Calculated properties

compound & space group & case & functional & remark & result & experimental value \\
\hline
GaS (gallium(II) sulfide) & - & neutral S antisite on the Ga site (S$_{Ga}$) in a sheet, 36-atom host supercell & HSE06 & doubtful & ionization potential 6.49 eV & - \\
Au$_{3}$Rb$_{3}$Sb$_{2}$ & R-3m, no. 166 & - & PBEsol & - & lattice constant a 6.392 Å; lattice constant c 21.80 Å; density 7.045 g/cm³; mean distance to the nearest neighbour 3.052 Å; mean distance from Rb to its 14 nearest neighbours 3.861 Å & a = 6.443, c = 21.69 Å (cell listed by Materials Cloud) \\
Cu$_{6}$Pt & C2/m, no. 12 & (100) slab, film thickness 4.3 Å & PBE & - & surface energy 1.38 J/m² & - \\
TiZrSeS$_{2}$O$_{3}$ & - & nanosheet & HSEsol & - & electron affinity 4.16 eV & - \\
alpha-lead(II) fluoride & Pnma, no. 62 & - & r²SCAN & - & volume 15.9 Å³ per atom & volume = 16.01 Å³/atom (diffraction) \\
Cs$_{3}$SbAsI$_{9}$ & P3m1, no. 156 & - & PET-OMat-S (machine-learned potential) & - & shear modulus (Hill average) 4.02 GPa; Young's modulus (Hill average) 10.30 GPa; highest zone-centre vibration of the computed cell 169.2 cm⁻¹; energy of mixing from Cs3Sb2I9 and Cs3As2I9 in the P-3m1 structure -0.802 meV/atom; Poisson's ratio (Hill average) 0.280; longitudinal speed of sound in a polycrystal 1.749 km/s & - \\
ordered Si$_{0.75}$Ge$_{0.25}$ & P-4m2, no. 115 & - & r²SCAN & - & elastic Debye temperature 551.8 K & - \\
Al$_{2}$AgNiRu & I4mm, no. 107 & neutral Al antisite on the Ru site (Al$_{Ru}$), 25-atom host supercell & r²SCAN & - & density of states within about 0.4 eV of the Fermi level 0.381 states/eV per atom & - \\
PtMo3Te2Se6 & Pm & - & PBE & doubtful: it includes the strain energy of another functional's geometry & energy of mixing from PtMo3Te8 and PtMo3Se8 in the Pmm2 structure -17.12 meV/atom & - \\
ordered In$_{0.25}$Al$_{0.75}$N & P3m1, no. 156 & - & PET-OMat-S (machine-learned potential) & - & energy of formation -1.00 eV per atom & - \\
TlCr$_{2}$ & I4/mmm, no. 139 & (100) slab, film thickness 6.1 Å & PBE & doubtful & density of states within about 0.2 eV of the Fermi level 0.821 states/eV per atom & - \\
ordered LiTa$_{0.5}$Nb$_{0.5}$O$_{3}$ & R3, no. 146 & - & PBEsol & - & energy of mixing from LiTaO3 and LiNbO3 in the R3c structure 1.800 meV/atom & - \\
layered LiMoO2 & R-3m & - & PBEsol & - & density of states within about 0.2 eV of the Fermi level 0.242 states/eV per atom; mean Fermi velocity 6.627 10⁵ m/s & - \\
AlGaInAs$_{3}$ & P3m1, no. 156 & (11-20) slab, film thickness 8.2 Å & LAK & doubtful: it includes the strain energy of another functional's geometry & surface energy 0.65 J/m² & - \\
ordered Ge$_{0.5}$SiSn$_{0.5}$C & Imm2, no. 44 & - & SevenNet-l3i5 (machine-learned potential) & - & volume 15.1 Å³ per atom & - \\
PbSe & Cmcm & sheet, 3 layers & rev-vdW-DF2 & - & mean distance to the nearest neighbour 2.832 Å; height between the outermost atoms 14.88 Å; mean spacing of the layers 6.016 Å & - \\
4H-silicon carbide & P6$_{3}$mc, no. 186 & (10-10) slab, 5.4 Å slab, dangling bonds saturated with H & PET-MAD-S 1.6+D3(BJ) (machine-learned potential) & - & surface energy relative to the bulk and H2 molecules 0.282 J/m² & - \\
AlCuNi & I4mm, no. 107 & (110) slab, film thickness 12.3 Å & LDA & - & density of states within about 0.2 eV of the Fermi level 0.441 states/eV per atom & - \\
face-centered cubic palladium & - & neutral Pd self-interstitial (Pd$_{i}$), 27-atom supercell, elemental reference states & r²SCAN & - & defect formation energy 6.05 eV & - \\
NiSrO$_{2}$ & Cmcm, no. 63 & (001) slab, film thickness 7.4 Å & HSE06 & doubtful: this k-mesh is coarse for a metal & electron affinity 1.85 eV & - \\
PdNiSi2 & P21/m & - & MACE-MPA-0 (machine-learned potential) & - & volume 13.4 Å³ per atom & - \\
VWC$_{2}$ & Pmm2, no. 25 & - & optB86b-vdW & - & density of states within about 0.4 eV of the Fermi level 0.679 states/eV per atom & - \\
rock-salt ZrN & Fm-3m & (001) surface, 6.8 Å film & PBEsol & - & surface energy 1.60 J/m² & - \\
Hf3WC4 & P4/mmm & - & PBEsol & - & volume 11.6 Å³ per atom & - \\